TiO2 (I4/mmm) | LDA | lattice parameter a 8.583 angstrom | cell parameter along the c axis 3.744 angstrom | calculated density 3.846 g/cm^3 | average nearest-neighbour interatomic distance 1.837 angstrom | average bond length from Ti to its 4 closest atoms 1.861 angstrom; vs measured: TiO2 (phase not stated): density 4.26 g/cm³ (theoretical density)
ZnPtAs2 (R3m, #160) | PBE | lattice parameter a 4.084 angstrom | cell parameter along the c axis 18.80 angstrom | calculated density 7.527 g/cm^3 | average nearest-neighbour interatomic distance 2.427 angstrom | min. internuclear distance 2.414 angstrom
CrMoN2 (P63/mmc) | PBE (remark: doubtful) | lattice parameter a 2.769 angstrom | cell parameter along the c axis 10.96 angstrom | calculated density 8.029 g/cm^3 | average nearest-neighbour interatomic distance 2.071 angstrom | min. internuclear distance 2.035 angstrom
MgAlB4 (Immm) | r2SCAN | lattice parameter a 3.039 angstrom | cell parameter along the b axis 5.249 angstrom | cell parameter along the c axis 6.658 angstrom
K5Cl3Br2 (R-3m) | PBEsol | lattice parameter a 4.501 angstrom | cell parameter along the c axis 55.25 angstrom
1T-platinum(IV) selenide, As_{Se}, on 1 of 18 sublattice sites | PBE+D3(BJ) | lattice parameter a 3.772 angstrom | cell parameter along the c axis 4.801 angstrom | average distance from the dopant site to its 3 nearest neighbors 2.527 angstrom | per-atom volume change ΔV/V_0 -0.460 %
Si2CGe (R3m, #160) | LDA | lattice parameter a 3.377 angstrom | cell parameter along the c axis 35.56 angstrom
BaAuAs (P63/mmc), La substituting for Ba, 1 in 8 | PBEsol | lattice parameter a 4.523 angstrom | cell parameter along the c axis 8.912 angstrom | average distance from the dopant site to its 12 nearest neighbors 3.366 angstrom | per-atom volume change ΔV/V_0 -2.000 %
PtPd2NiGe4 (Pm, #6) | PBE | lattice parameter a 5.692 angstrom | cell parameter along the b axis 3.631 angstrom | cell parameter along the c axis 6.180 angstrom | angle β between the conventional lattice vectors a and c 90.03 °
YGaAlN3 (Cm, #8), Zr_{Y} (site 1 of 2), doped with 25% zirconium | PBE | lattice parameter a 5.831 angstrom | cell parameter along the b axis 10.29 angstrom | cell parameter along the c axis 5.165 angstrom | average distance from the dopant site to its 4 nearest neighbors 2.172 angstrom | per-atom volume change ΔV/V_0 -1.337 %
HfZrTi2O8 (Cm, #8) | r2SCAN | lattice parameter a 12.68 angstrom | cell parameter along the b axis 3.862 angstrom | cell parameter along the c axis 6.795 angstrom | angle β between the conventional lattice vectors a and c 106.7 °
Ga7AsSb6 (R3m, #160), Se_{Sb} (site 2 of 6), doped with 16.7% selenium | r2SCAN | lattice parameter a 4.316 angstrom | cell parameter along the c axis 72.02 angstrom | average distance from the dopant site to its 4 nearest neighbors 2.562 angstrom | per-atom volume change ΔV/V_0 -1.111 %
Zn3P2 (Ia-3), S substituting for P (site 1 of 2), 1 in 16 | r2SCAN | lattice parameter a 11.36 angstrom | average distance from the dopant site to its 6 nearest neighbors 2.566 angstrom | per-atom volume change ΔV/V_0 0.568 %
Pt2Al3 (P-3m1), Si substituting for Al (6-fold site), 1 in 18 | PBE | lattice parameter a 4.224 angstrom | cell parameter along the c axis 5.250 angstrom | average distance from the dopant site to its 6 nearest neighbors 2.545 angstrom | per-atom volume change ΔV/V_0 -0.392 %
V5S4 (I4/m, #87), Te_{S}, on 1 of 12 sublattice sites | r2SCAN | lattice parameter a 9.005 angstrom | cell parameter along the c axis 3.202 angstrom | average distance from the dopant site to its 6 nearest neighbors 2.641 angstrom | per-atom volume change ΔV/V_0 2.778 %
1T-niobium(IV) selenide, Bi_{Nb}, doped with 25% bismuth | r2SCAN+D3(BJ) | lattice parameter a 3.709 angstrom | cell parameter along the c axis 6.068 angstrom | average distance from the dopant site to its 6 nearest neighbors 2.805 angstrom | per-atom volume change ΔV/V_0 10.48 %
RhAl3 (P4/mmm) | PBEsol | lattice parameter a 2.832 angstrom | cell parameter along the c axis 7.461 angstrom | calculated density 5.101 g/cm^3 | average nearest-neighbour interatomic distance 2.636 angstrom | min. internuclear distance 2.571 angstrom
Pb3ZrTi2O9 (Pm, #6), Ba_{Pb} (4-fold site), on 1 of 6 sublattice sites | PBEsol | lattice parameter a 5.753 angstrom | cell parameter along the b axis 3.989 angstrom | cell parameter along the c axis 8.962 angstrom | average distance from the dopant site to its 4 nearest neighbors 2.746 angstrom | per-atom volume change ΔV/V_0 -0.248 %
GST225 (Ge2Sb2Te5) (Cm, #8) | PBEsol | lattice parameter a 13.32 angstrom | cell parameter along the b axis 5.996 angstrom | cell parameter along the c axis 9.414 angstrom | calculated density 6.380 g/cm^3 | average nearest-neighbour interatomic distance 2.845 angstrom | angle β between the conventional lattice vectors a and c 134.7 °; vs measured: Ge2Sb2Te5 (trigonal, P-3m1): density 6.441 g/cm³ (X-ray density)
elemental silicon-XII, As_{Si} (site 2 of 2), on 1 of 32 sublattice sites | PBE | lattice parameter a 9.491 angstrom | cell parameter along the c axis 5.670 angstrom | average distance from the dopant site to its 4 nearest neighbors 2.478 angstrom | per-atom volume change ΔV/V_0 0.748 %
CsBi2 (Fd-3m, #227), Mg_{Bi}, on 1 of 16 sublattice sites | PBEsol | lattice parameter a 9.593 angstrom | average distance from the dopant site to its 6 nearest neighbors 3.306 angstrom | per-atom volume change ΔV/V_0 -0.903 %
NbMoS4 (P-6m2, #187) | rVV10 | lattice parameter a 3.295 angstrom | cell parameter along the c axis 12.31 angstrom
A-type yttrium sesquioxide (P-3m1, #164) | PBEsol | lattice parameter a 3.637 angstrom | cell parameter along the c axis 5.785 angstrom
tetragonal strontium tungsten oxide, Ta_{W}, on 1 of 4 sublattice sites | r2SCAN | lattice parameter a 5.459 angstrom | cell parameter along the c axis 11.88 angstrom | average distance from the dopant site to its 4 nearest neighbors 1.869 angstrom | per-atom volume change ΔV/V_0 -0.040 %
Sn2GeSeTe2 (P3m1, #156), In_{Sn} (next to 6 Te), doped with 25% indium | PBEsol | lattice parameter a 4.230 angstrom | cell parameter along the c axis 10.60 angstrom | average distance from the dopant site to its 6 nearest neighbors 3.102 angstrom | per-atom volume change ΔV/V_0 -1.832 %
La5Pb3 (P6_3/mcm, #193), Cd_{Pb}, doped with 16.7% cadmium | r2SCAN | lattice parameter a 9.582 angstrom | cell parameter along the c axis 7.128 angstrom | average distance from the dopant site to its 11 nearest neighbors 3.595 angstrom | per-atom volume change ΔV/V_0 -0.566 %
Bi2Sb2Se3Te3 (Cm, #8), Sn_{Bi} (next to 6 Se), on 1 of 6 sublattice sites | PBE+D3(BJ) | lattice parameter a 7.241 angstrom | cell parameter along the b axis 4.199 angstrom | cell parameter along the c axis 19.57 angstrom | average distance from the dopant site to its 6 nearest neighbors 2.933 angstrom | per-atom volume change ΔV/V_0 -0.972 %
Zr2TiN3 (Immm), O substituting for N (site 1 of 2), 16.7% O | PBEsol | lattice parameter a 3.156 angstrom | cell parameter along the b axis 4.449 angstrom | cell parameter along the c axis 9.472 angstrom | average distance from the dopant site to its 6 nearest neighbors 2.315 angstrom | per-atom volume change ΔV/V_0 0.501 %
BaTiO3 (Amm2), under +2.4% of biaxial strain in the (001) plane | LDA | lattice parameter a 4.017 angstrom | cell parameter along the b axis 5.722 angstrom | cell parameter along the c axis 5.533 angstrom; vs measured: BaTiO3 (Amm2): a = 3.99, b = 5.669, c = 5.682 Å (diffraction, on the paper's own axes)
Pb2SSe (P4/nmm, #129) | r2SCAN | lattice parameter a 4.302 angstrom | cell parameter along the c axis 12.15 angstrom
CdZnTe2 (R3m, #160), Sb_{Zn}, on 1 of 7 sublattice sites | PBE | lattice parameter a 4.584 angstrom | cell parameter along the c axis 22.25 angstrom | average distance from the dopant site to its 4 nearest neighbors 3.041 angstrom | per-atom volume change ΔV/V_0 3.789 %
WRe3O12 (Pmm2) | rVV10 | lattice parameter a 3.775 angstrom | cell parameter along the b axis 3.799 angstrom | cell parameter along the c axis 14.05 angstrom